Calculated properties

PET-OMat-S (machine-learned potential) run on GdInN2 (R-3m) finished: C44 = 55.28 GPa, Poisson's ratio from the Hill-averaged bulk and shear moduli = 0.301, vL (polycrystal) = 5.059 km s⁻¹, transverse elastic wave velocity in the polycrystal = 2.699 km s⁻¹, elastic-constant Debye temperature TD = 370.2 K
DFT (PBE) run on Cs4TlIn3I8 (P-3m1) finished: bulk modulus = 12 GPa
DFT (PBEsol) run on BiCuSeO(100) surface (#129), 4.0 Å thick film finished: valence band maximum below the vacuum level = 3.79 eV
r2SCAN meta-GGA run on zirconium(IV) oxide (#68), neutral O vacancy (V_{O}), biaxially strained by +2% in the (110) plane, supercell of 24 atoms, zirconium-rich (remark: doubtful: it includes the strain energy of another functional's geometry) finished: defect formation enthalpy ΔHf = 0.73 eV
r2SCAN+rVV10 run on Pd2Ga(001) surface (#62), 15.6 Å thick film (remark: doubtful: it includes the strain energy of another functional's geometry) finished: surface energy γ = 1.85 J/m^2
DFT (PBEsol) run on ScAlN2 (#156), O-on-N substitution (O_{N}) (next to 1 Al and 3 Sc), site fraction 1/18 (remark: doubtful) finished: total magnetic moment per cell = 0.481 μ_B, maximum local spin moment = 0.028 μ_B
SevenNet-l3i5 (machine-learned potential) run on diamond cubic Si (Fd-3m), Ge substituting for Si, 1 in 32 finished: substitution energy E_sub = 0.04 eV
r2SCAN+rVV10 run on ScBi2AlO6 (R3), Sn substituting for Bi (site 1 of 2), 1 in 6 finished: maximum local spin moment = 0.165 μ_B
DFT (PBEsol) run on In2GaAlO6 (#146) finished: cell volume per atom = 10.6 Å³ per atom
DFT (PBE) run on cobalt monoboride(001) surface (#62), 7.8 Å thick film finished: average DOS within approximately ±0.2 eV of the Fermi level = 0.787 states/eV per atom
r2SCAN meta-GGA run on HfNbB4 (Immm) finished: average DOS within approximately ±0.4 eV of the Fermi level = 0.232 states/eV per atom
PBE+D3(BJ) run on chalcopyrite CaGeN2, B-on-Ge substitution (B_{Ge}), site fraction 1/8 (remark: doubtful: it includes the strain energy of another functional's geometry) finished: substitution energy E_sub = 0.90 eV
rev-vdW-DF2 run on gold, (311)-oriented film, around 9 angstroms thick, outermost gold swapped out for aluminum finished: average DOS within approximately ±0.2 eV of the Fermi level = 0.369 states/eV per atom
DFT (PBEsol) run on WGeSi(100) surface (#107), 4.9 Å thick film finished: work function Φ = 4.87 eV
r2SCAN meta-GGA run on NbWC2 (#187), neutral antisite W on the Nb sublattice (W_{Nb}), 32-atom supercell finished: average displacement of first-nearest-neighbor atoms away from the defect site = -0.031 angstrom, largest displacement of a host atom = 0.069 angstrom
DFT (PBE) run on tungsten(IV) telluride, two-dimensional (2D) nanosheet finished: theoretical VBM–CBM gap = 1.21 eV
PET-MAD-S 1.6 (machine-learned potential) run on Pd3PtGe2Si2 (#6) finished: formation energy = -0.49 eV per atom
DFT (PBE) run on titanium monosilicide(100) surface (#65), 14.5 Å thick film finished: average DOS within approximately ±0.2 eV of the Fermi level = 0.658 states/eV per atom
DFT (PBE) run on MgCuAs(001) surface (#129), 18.7 Å thick film finished: average DOS within approximately ±0.2 eV of the Fermi level = 0.080 states/eV per atom
HSEsol run on In3PAs2 (#20) finished: theoretical VBM–CBM gap = 0.69 eV [experiment: In3PAs2 (alloy, F-43m): band gap = 0.7 eV (0 K, transmission edge and photoluminescence)]
DFT (PBE) run on CV2 (Pbcn), (010) surface, 11.5 Å film finished: average DOS within approximately ±0.2 eV of the Fermi level = 0.834 states/eV per atom
DFT (PBE) run on titanium (#225) finished: cell volume per atom = 17.3 Å³ per atom [experiment: Ti (P63/mmc): volume = 17.64 Å³/atom (diffraction)]
DFT (PBEsol) run on disilicon dinitride oxide(010) surface (#36), 11.1 Å thick film finished: CBM depth below vacuum = 3.64 eV
r2SCAN meta-GGA run on HfTi3O8 (#21), In-on-Ti substitution (In_{Ti}) (site 1 of 2), site fraction 1/9 finished: total magnetic moment per cell = 1 μ_B, maximum local spin moment = 0.543 μ_B